Simulation summary

HSE06 run on Ag2TeSeS2 [Cmc21] finished: calculated smallest direct gap = 2.20 eV, calculated band gap including spin-orbit coupling = 1.82 eV, calculated lowest direct bandgap including spin-orbit interaction = 2.14 eV
r2SCAN run on NbPd5Ag2 [I4/mmm] finished: stiffness coefficient c11 = 231 GPa, stiffness coefficient c12 = 135 GPa, stiffness coefficient c13 = 133 GPa, stiffness coefficient c33 = 207 GPa, stiffness coefficient c44 = 66.2 GPa, stiffness coefficient c66 = 90.1 GPa
r2SCAN run on ZrCuGa [Imm2] finished: PDOS(EF) of zirconium 4d orbitals per eV per atom of Zr = 1.12, PDOS(EF) of copper 3d orbitals per eV per atom of Cu = 0.14, PDOS(EF) of gallium 4s orbitals per eV per atom of Ga = 0.012, PDOS(EF) of gallium 4p orbitals per eV per atom of Ga = 0.22
r²SCAN+rVV10 run on Rb2Li4BiSb [Pmm2] finished: hull distance = 1 meV/atom, atomization energy per atom = 2.33 eV/atom, mass density = 3.68 g/cm^3, DFT+SOC formation energy = -0.633 eV/atom
r²SCAN+rVV10 run on HgGa2Br8 [C2/m] finished: mean atomic volume = 31.7 A^3/atom
r2SCAN run on La2RhGa4Sn2 [I4/mmm] finished: average QTAIM atomic volume of La = 22.9 Å3, average QTAIM atomic volume of Rh = 20.9 Å3, average QTAIM atomic volume of Ga = 20.1 Å3, average QTAIM atomic volume of Sn = 25.2 Å3
r2SCAN run on Ti4CrIn3 [P4/mmm] finished: bulk modulus B0 = 111 GPa
r2SCAN run on Ti4ZnSnC2 [P-6m2] finished: modulus of rigidity (G) = 95.1 GPa, Young's modulus of elasticity = 232 GPa, Poisson's ratio = 0.22, mass density = 5.80 g/cm^3, incompressibility K = 139 GPa, Ranganathan–Ostoja-Starzewski anisotropy index = 0.16
r2SCAN run on Tl2TiTe3O12 [C2] finished: mean atomic volume = 14.4 A^3/atom
r²SCAN+U run on SrAcVO4 [I4mm] finished: number of electrons in occupied 6d states per Ac atom = 1.1, barycentre of the filled part of the Ac 6d band referenced to the valence band edge Ev = -3.93 eV, number of electrons in occupied 5f states per Ac atom = 0.4, barycentre of the filled part of the Ac 5f band referenced to the valence band edge Ev = -3.42 eV, number of electrons in occupied 3d states per V atom = 3.1, barycentre of the filled part of the V 3d band referenced to the valence band edge Ev = -2.34 eV
HSE06 run on MgMnF4 [Cmmm] finished: calculated band gap = 5.11 eV
r2SCAN run on VCr3 [Cmcm] finished: ρλ product along the least favorable axis = 13.8 ×10⁻¹⁶ Ω m², spin polarization P of the electric current = 0.0 %
r²SCAN+rVV10 run on La12Co5Ir [C2/m] finished: E_f = -0.03 eV/atom
r2SCAN run on TaW [Cm] finished: E_f = -0.09 eV/atom
r2SCAN run on ReO3-type scandium(III) fluoride finished: modulus of rigidity (G) = 43.9 GPa, Young's modulus of elasticity = 115 GPa, Poisson's ratio = 0.31, mass density = 2.59 g/cm^3, incompressibility K = 98.6 GPa, Ranganathan–Ostoja-Starzewski anisotropy index = 5.4; vs lab value: density 2.5 g/cm³, bulk modulus 60 GPa (powder, high-pressure diffraction in silicone oil)
r2SCAN run on Y2RhSn [P21/m] finished: PDOS(EF) of yttrium 4d orbitals per eV per atom of Y = 0.37, PDOS(EF) of rhodium 4d orbitals per eV per atom of Rh = 0.26, PDOS(EF) of tin 5s orbitals per eV per atom of Sn = 0.032, PDOS(EF) of tin 5p orbitals per eV per atom of Sn = 0.45
r²SCAN+SOC run on CsHgTe [Immm] finished: spin splitting of the valence band = 0.00 meV, valence-band spin-splitting constant = 0.00 eV Å, SOC-induced conduction-band spin splitting = 0.00 meV, conduction-band spin-splitting coefficient α = 0.00 eV Å
r2SCAN run on Hf6MnPt2 [Amm2] finished: total magnetic moment per atom = 0.01 μ_B/atom
r2SCAN run on Zr2PtAu [P21/m] finished: stiffness coefficient c11 = 249 GPa, stiffness coefficient c12 = 124 GPa, stiffness coefficient c13 = 112 GPa, stiffness coefficient c22 = 245 GPa, stiffness coefficient c23 = 155 GPa, stiffness coefficient c33 = 184 GPa
r²SCAN+rVV10 run on CuIn2Te4 [C2/m] finished: imaginary part of the interband dielectric function at 3 eV = 15, imaginary part of the interband dielectric function at 5 eV = 11
r2SCAN run on Sc2WFe3 [P63/mmc] finished: E_f = -0.02 eV/atom
r²SCAN shifted to the HSE06 gap run on Cs3BeF5 [I4/mcm] finished: direct absorption onset at α = 1 μm⁻¹ = 8.78 eV, calculated absorption edge offset above Eg = 0.75 eV, direct absorption onset at α = 10 μm⁻¹ = 9.46 eV, direct contribution to the absorption coefficient at 589 nm = 0.00 per μm, maximum theoretical PV efficiency for a 0.5-micrometer-thick absorber (direct absorption only) = 0.0 %
r2SCAN run on SrCu2GaS4 [I-42m] finished: modulus of rigidity (G) = 28.8 GPa, Young's modulus of elasticity = 75.5 GPa, Poisson's ratio = 0.31, mass density = 4.33 g/cm^3, incompressibility K = 61.3 GPa, Ranganathan–Ostoja-Starzewski anisotropy index = 0.39
r²SCAN+rVV10 run on BiInAl2Se6 [C2/c] finished: ΔE(VB1–VB2) = 0.19 eV
r2SCAN run on Ba2Ag6ZnSn [R-3m] finished: E_f = -0.21 eV/atom
r2SCAN run on ScHf3Ni2 [Pmc21] finished: total DOS at the Fermi energy calculated with SOC = 0.50 per eV per atom, spin-orbit-corrected cohesive energy E_coh = 5.55 eV/atom
r²SCAN shifted to the HSE06 gap run on CsCdGaF6 [Imma] finished: direct absorption onset at α = 1 μm⁻¹ = 7.38 eV, calculated absorption edge offset above Eg = 1.18 eV, direct absorption onset at α = 10 μm⁻¹ = 7.92 eV, direct contribution to the absorption coefficient at 589 nm = 0.00 per μm, maximum theoretical PV efficiency for a 0.5-micrometer-thick absorber (direct absorption only) = 0.0 %
r²SCAN+rVV10 run on Sr2PaP3 [C2/m] finished: density of states effective mass for electrons = 0.81 m0, effective DOS Nc (T = 300 K) = 1.8e+19 cm^-3, energy distance from the lowest conduction band to the next = 0.22 eV, hole effective mass = 2.4 m0, mdh* = 7.0 m0, effective DOS Nv (T = 300 K) = 4.7e+20 cm^-3
r2SCAN run on ZrMnCo2Ir2Al2 [P-4m2] finished: absolute local spin moment on Zr including SOC = 0.16 μB, absolute local spin moment on Mn including SOC = 3.34 μB, absolute local spin moment on Co including SOC = 1.25 μB, total spin mag. moment incl. SO coupling = 5.06 μB per formula unit
r²SCAN+U+rVV10 run on CoSb2S2O4F12 [P-1] finished: number of electrons in occupied 3p states per S atom = 2.2, barycentre of the filled part of the S 3p band referenced to the valence band edge Ev = -4.75 eV, number of electrons in occupied 2p states per O atom = 4.7, barycentre of the filled part of the O 2p band referenced to the valence band edge Ev = -3.20 eV, number of electrons in occupied 2p states per F atom = 5.6, barycentre of the filled part of the F 2p band referenced to the valence band edge Ev = -3.21 eV
r2SCAN run on Mo2Pd4Pt3 [P-1] finished: average QTAIM atomic volume of Mo = 13.0 Å3, average QTAIM atomic volume of Pd = 14.6 Å3, average QTAIM atomic volume of Pt = 16.9 Å3
r2SCAN run on Y5AuSn3 [P63/mcm] finished: μ0M = 0.059 T, spin polarization of the density of states at the Fermi level = 14 %